{"formula": "Zr8C3N5", "sg": "C2/m", "case": "C2/m order with 54% unlike pairs", "xc": "DFT (PBEsol)", "enthalpy of formation [eV atom⁻¹]": -1.60}
{"formula": "L12 ScPd3", "sg": "Pm-3m", "xc": "MACE-MPA-0 (machine-learned potential)", "enthalpy of formation [eV atom⁻¹]": -0.85}
{"formula": "Ba6Ru2CoO12", "sg": "Cm", "xc": "PBE+U", "enthalpy of formation [eV atom⁻¹]": -2.49}
{"formula": "tetragonal Pd2GeSi2", "sg": "I4/mmm", "xc": "DFT (PBEsol)", "enthalpy of formation [eV atom⁻¹]": -0.29}
{"formula": "tetragonal HfZr2TiO8", "sg": "P-42m", "xc": "WC", "remark": "doubtful: it includes the strain energy of another functional's geometry", "enthalpy of formation [eV atom⁻¹]": -3.42}
{"formula": "orthorhombic BaCaZr2O6", "sg": "Cmcm", "xc": "DFT (PBE)", "enthalpy of formation [eV atom⁻¹]": -3.28}
{"formula": "GaB3N2P2", "sg": "Amm2", "xc": "PET-OMat-S (machine-learned potential)", "enthalpy of formation [eV atom⁻¹]": -0.06}
{"formula": "Al4As3Sb", "sg": "Cm", "xc": "DFT (r2SCAN)", "enthalpy of formation [eV atom⁻¹]": -0.51}
{"formula": "rhombohedral ReSTe", "sg": "R3m", "xc": "PBE+D3(BJ)", "enthalpy of formation [eV atom⁻¹]": -0.09}
{"formula": "monoclinic HfTi3Si3Ge", "sg": "Pm", "xc": "rev-vdW-DF2", "remark": "doubtful: it includes the strain energy of another functional's geometry", "enthalpy of formation [eV atom⁻¹]": -0.71}
{"formula": "NaLiTa2O6", "sg": "R3", "xc": "DFT (LDA)", "remark": "doubtful: it includes the strain energy of another functional's geometry", "enthalpy of formation [eV atom⁻¹]": -2.96}
{"formula": "cubic lead titanate", "sg": "Pm-3m", "case": "Pm-3m starting model", "xc": "MS2", "enthalpy of formation [eV atom⁻¹]": -2.33, "measured": "PbTiO3 (macedonite, P4mm): formation enthalpy = -1198.7 kJ/mol, or -2.4847 eV/atom (298.15 K)"}
{"formula": "cubic Pt3ZnO4", "sg": "Pm-3n", "xc": "DFT (r2SCAN)", "enthalpy of formation [eV atom⁻¹]": -0.56}
{"formula": "trigonal Bi3TeSe2", "sg": "P-3m1", "xc": "PBE+D3(BJ)", "enthalpy of formation [eV atom⁻¹]": -0.27}
{"formula": "tetragonal Ga4AlAs5", "sg": "I-4", "xc": "PET-MAD-S 1.6 (machine-learned potential)", "enthalpy of formation [eV atom⁻¹]": -0.48}
{"formula": "monoclinic YScGa4N6", "sg": "Cm", "xc": "DFT (r2SCAN)", "remark": "doubtful: it includes the strain energy of another functional's geometry", "enthalpy of formation [eV atom⁻¹]": -0.98}
{"formula": "Co3In2Te2", "sg": "R-3m", "xc": "DFT (PBE)", "remark": "doubtful: it includes the strain energy of another functional's geometry", "enthalpy of formation [eV atom⁻¹]": 0.06}
{"formula": "orthorhombic ThFeSe3", "sg": "Cmcm", "xc": "SevenNet-l3i5 (machine-learned potential)", "enthalpy of formation [eV atom⁻¹]": -1.07}
{"formula": "rhombohedral Li2SnTeO6", "sg": "R3", "xc": "DFT (r2SCAN)", "enthalpy of formation [eV atom⁻¹]": -1.79}
{"formula": "orthorhombic antimony telluride", "sg": "Pnma", "xc": "PET-OMAD-S+D3(BJ) (machine-learned potential)", "enthalpy of formation [eV atom⁻¹]": -0.08, "measured": "Sb2Te3 (rhombohedral, R-3m): formation enthalpy = -56.5 kJ/mol (298 K)"}
{"formula": "MoCoSi4", "sg": "R-3m", "xc": "DFT (PBE)", "remark": "doubtful: it includes the strain energy of another functional's geometry", "enthalpy of formation [eV atom⁻¹]": -0.22}
{"formula": "orthorhombic AlB7N8", "sg": "Imm2", "xc": "optB88-vdW", "remark": "doubtful: it includes the strain energy of another functional's geometry", "enthalpy of formation [eV atom⁻¹]": -1.18}
{"formula": "trigonal Lu2ScIn9", "sg": "P-3m1", "xc": "DFT (PBE)", "enthalpy of formation [eV atom⁻¹]": -0.32}
{"formula": "rhombohedral Ru2CoNiSi8", "sg": "R-3m", "xc": "DFT (r2SCAN)", "remark": "doubtful: it includes the strain energy of another functional's geometry", "enthalpy of formation [eV atom⁻¹]": -0.33}
{"formula": "alpha-MoO3", "sg": "Pnma", "xc": "DFT (PBEsol)", "remark": "doubtful: it includes the strain energy of another functional's geometry", "enthalpy of formation [eV atom⁻¹]": -2.07, "measured": "formation enthalpy = -745.3 kJ/mol (298 K, Kubaschewski thermochemical tables)"}
{"formula": "La2ScTiO6", "sg": "P4/mmm", "xc": "DFT (PBEsol)", "enthalpy of formation [eV atom⁻¹]": -3.37}
{"formula": "monoclinic ScYO3", "sg": "C2/m", "xc": "DFT (PBE)", "remark": "doubtful: it includes the strain energy of another functional's geometry", "enthalpy of formation [eV atom⁻¹]": -3.47}
{"formula": "monoclinic ZrTaGe2Si2", "sg": "C2", "xc": "DFT (PBE)", "enthalpy of formation [eV atom⁻¹]": -0.43}
{"formula": "hexagonal HfTaCr4", "sg": "P63/mmc", "xc": "DFT (PBE)", "enthalpy of formation [eV atom⁻¹]": -0.11}
{"formula": "trigonal In3Al3P5As", "sg": "P3m1", "xc": "MACE-MPA-0 (machine-learned potential)", "enthalpy of formation [eV atom⁻¹]": -0.38}
{"formula": "tetragonal Pb3HfTi2O9", "sg": "P4mm", "xc": "MACE-MPA-0 (machine-learned potential)", "enthalpy of formation [eV atom⁻¹]": -2.54}
{"formula": "tetragonal Ca2ZrSnO6", "sg": "I4/m", "xc": "DFT (LDA)", "remark": "doubtful: it includes the strain energy of another functional's geometry", "enthalpy of formation [eV atom⁻¹]": -3.15}